Simulation summary

[PET-MAD-S 1.6 (machine-learned potential)] Li₅H₄F [R-3m]: volume = 8.0 Å³ per atom
[GAM] cristobalite-type AlPO₄ [I-4], +0.75% uniaxial strain along [100]: volume = 15.8 Å³ per atom [experiment: unstrained AlPO4 (P3121): volume 12.86 Å³/atom (diffraction)]
[PBEsol] Zn₂AlBiO₆ [R3], -3% biaxial strain in the (11-20) plane: volume = 10.5 Å³ per atom
[PET-OMAD-S (machine-learned potential)] SrSnO₃ [R-3]: volume = 14.6 Å³ per atom [experiment: SrSnO3 (Pnma): volume 13.07 Å³/atom (diffraction)]
[PBEsol] VIr [Cmcm]: volume = 13.5 Å³ per atom [experiment: VIr (P4/mmm): volume 13.79 Å³/atom (diffraction)]
[PBEsol] MgGeBi2 [I-42d]: volume = 34.1 Å³ per atom
[HSE06] MgCd₂ZnSe₄ [Cm]: volume = 26.9 Å³ per atom
[r²SCAN] MgZnY4O8 [F-43m]: volume = 14.3 Å³ per atom
[r2SCAN+rVV10] PtNiCuAl3 [Amm2]: volume = 13.2 Å³ per atom
[BEEF-vdW] Y₂TeSe [R3m]: volume = 26.8 Å³ per atom
[PBEsol] BeCd₃Te₃S [Cm]: volume = 28.1 Å³ per atom
[HSE06] SrPdPt₃Ag [R3m]: volume = 18.5 Å³ per atom
[MACE-MPA-0 (machine-learned potential)] HfVSi [P4/nmm]: volume = 15.9 Å³ per atom
[r²SCAN] Mg₄Nb₂PdAu₅ [I4/mmm]: volume = 17.1 Å³ per atom
[PET-MAD-S 1.6 (machine-learned potential)] Ti₄MoWC₄ [Pm], -0.75% biaxial strain in the (001) plane: volume = 11.5 Å³ per atom
[MS-B86bl] TiFeCoSi [F-43m], +0.75% biaxial strain in the (001) plane: volume = 11.6 Å³ per atom
[Hartree-Fock] CaS₃ [Aea2] (remark: doubtful: it relaxed to a cell whose proportions differ from the given one's by over 8%): volume = 25.7 Å³ per atom
[PET-MAD-S 1.6 (machine-learned potential)] Cd6Se3Te2S [P31m]: volume = 30.2 Å³ per atom
[SOGGA] AgCuCdGeSe2S2 [C2]: volume = 22.1 Å³ per atom
[HSE06] Nb₂IrPt₅ [I4/mmm]: volume = 15.4 Å³ per atom
[HSE06] Ca₂Zn₂SiGe [P-6m2]: volume = 21.7 Å³ per atom
[HSE06] AlNb₂W₃ [P2/m]: volume = 16.3 Å³ per atom
[rev-vdW-DF2] Zr₂MoPd [P4/mmm]: volume = 18.3 Å³ per atom
[PBE0] Pb5S4Te [R-3m]: volume = 28.1 Å³ per atom